First-principles data

crystal; symmetry; case; method; remark; result; experiment
Pt2Sb3; P63/mmc; -; r2SCAN; doubtful: it includes the strain energy of another functional's geometry; ΔH_f -0.29 eV atom⁻¹; -
NiPd5Br2; -; 2D slab; PBE; -; net spin moment 0.35 μ_B/atom; -
PbZrO3; P4mm; -; SevenNet-0 (machine-learned potential); -; volume per atom 15.2 Å3/atom; PbZrO3 (Pbam): volume = 14.25 Å³/atom (300 K, diffraction)
CuAu-ordered Ga2PAs; P-4m2; +1% uniaxial strain along [001], other dimensions held; GW (G0W0 from PBE); -; theoretical band gap E_g 1.57 eV; unstrained Ga2PAs (alloy, F-43m): band gap = 2.0 eV (300 K)
CoFe; Fd-3m; -; r²SCAN+rVV10; doubtful: it includes the strain energy of another functional's geometry; energy per atom referenced to the R-3m atomic arrangement 11.17 meV atom⁻¹; -
MgZnO2; Pm; +1% biaxial strain in the (010) plane; PBE; -; volume per atom 12.5 Å3/atom; -
W3VS7Se; P3m1; -; PBE; -; "D(E) averaged from about 0.4 eV below to about 0.4 eV above E_F 0.166 states/eV per atom; degree of spin polarisation around E_F -27.32 %; highest spin magnetic moment among all atomic sites 0.966 μB"; -
WMo5N6; C2/m; -2% uniaxial strain along [010]; PBEsol; -; "lattice parameter a 14.80 Å; unit cell dimension b 2.770 Å; unit-cell edge length c 5.681 Å; crystal density 10.65 g/cc; mean NN distance 2.148 Å; minimum first-shell coordination distance d_min of W 2.144 Å"; -
δ′-NbN; -; -; AM05; -; "D(E) averaged from about 0.2 eV below to about 0.2 eV above E_F 0.300 states/eV per atom; average v_F 4.336 10⁵ m/s; E − E_rocksalt -22.67 meV atom⁻¹"; -
Y2Se2Te; -; 2D slab; r2SCAN; doubtful; ionization potential (IP) 6.30 eV; -
In2Ga3AlAs6; P1; -2.4% biaxial strain in the (001) plane; PBEsol; doubtful: it relaxed to a cell whose proportions differ from the given one's by over 8%; theoretical band gap E_g 0.26 eV; -
alpha-CsCl; -; +1% biaxial strain in the (001) plane; LDA; -; volume per atom 31.5 Å3/atom; unstrained CsCl (Pm-3m): volume = 34.84 Å³/atom (diffraction)
BaGe; P63/mmc; started as wurtzite; PBE; -; "D(E) averaged from about 0.2 eV below to about 0.2 eV above E_F 2.873 states/eV per atom; relative energy E_rel (reference: Cmcm structure) 799.9 meV atom⁻¹"; -
C40 CrSi2; P6222; at 3 GPa; r2SCAN; -; lowest optical phonon frequency at Γ (imaginary shown as negative) 212.1 cm^-1; -
IrRhPt6; P-6m2; -1.2% biaxial strain in the (0001) plane; SevenNet-0 (machine-learned potential); -; volume per atom 15.2 Å3/atom; -
Sb4Bi3Br3; C2/m; at 4 GPa; r2SCAN; doubtful; D(E) averaged from about 0.2 eV below to about 0.2 eV above E_F 0.329 states/eV per atom; -
CaMnC2O6; R-3; -; PBEsol; -; ΔH_f -1.92 eV atom⁻¹; -
GaP; R-3m; -; GFN1-xTB (tight binding); -; volume per atom 23.6 Å3/atom; GaP (F-43m): volume = 20.24 Å³/atom (diffraction)
Ni2AlAs; Pmc21; -3% biaxial strain in the (010) plane; PBE; -; "lattice parameter a 3.487 Å; unit cell dimension b 5.921 Å; unit-cell edge length c 5.159 Å; crystal density 6.839 g/cc; mean NN distance 2.350 Å; minimum first-shell coordination distance d_min of Al 2.391 Å"; -
MnNiAlSn; F-43m; -; PET-OMat-S (machine-learned potential); -; volume per atom 15.7 Å3/atom; -
BaSrTi2O6; P4/mmm; -; PBE; -; theoretical minimum direct energy gap 1.986 eV; BaSrTi2O6 (alloy, Pm-3m): smallest direct gap = 3.96 eV (film, optical transmittance)
Ag2TaNbO6; R3; +4.5% biaxial strain in the (0001) plane; PBE; -; "elastic strain energy 31.89 meV atom⁻¹; average in-plane stress (σ_xx + σ_yy)/2 (tensile > 0) 8.347 GPa"; -
NiCu; C2/m; +3.6% shear strain between [001] and [010]; PBE; -; net spin moment 0.09 μ_B/atom; -
Na6CSe; P-6m2; on the lattice of Na6CS; PBE; -; "mean NN distance 2.640 Å; ⟨d⟩ from the Se site to its 11 NNs 3.129 Å"; -
Mn2SeTe; -; sheet; RPBE; -; theoretical band gap E_g 0.00 eV; -
Ba2HgGeO5; Pmm2; -; SCAN; -; D(E) averaged from about 0.2 eV below to about 0.2 eV above E_F 0.136 states/eV per atom; -
zinc-blende CdTe; F-43m; -1.2% uniaxial strain along [110]; revPBE+D3(BJ); -; theoretical band gap E_g 0.75 eV; unstrained CdTe (zincblende, F-43m): band gap = 1.56 eV (300 K)
SnSi3O8; C2; -1.2% biaxial strain in the (001) plane; MACE-MPA-0 (machine-learned potential); -; average in-plane stress (σ_xx + σ_yy)/2 (tensile > 0) -0.389 GPa; -
W7Co; Cmmm; -; LDA; -; net spin moment 0.17 μ_B/atom; -
In3P2As; P63mc; -; LDA; -; "crystal density 5.192 g/cc; mean NN distance 2.543 Å; lattice parameter a 4.161 Å; unit-cell edge length c 20.53 Å"; -
VMo3S6Se2; Pm; -; r²SCAN+D3(BJ); -; D(E) averaged from about 0.4 eV below to about 0.4 eV above E_F 0.243 states/eV per atom; -
SrCaH4; Cmc21; at 2 GPa; HSE06; -; theoretical minimum direct energy gap 3.188 eV; -